compound; symmetry; system; theory; result; experiment
orthorhombic GeS; Pnma; sheet, 4 layers; r²SCAN; calculated lowest direct bandgap 1.696 eV; bulk GeS (Pnma): smallest direct gap = 1.7 eV (single crystal, 20 K, photoreflectance)
rhombohedral indium(II) selenide; R3m; isolated sheet, 2L; revPBE+D3(BJ); electron affinity χ 4.41 eV; InSe (layered, R3m): electron affinity = 4.45 eV (few layers)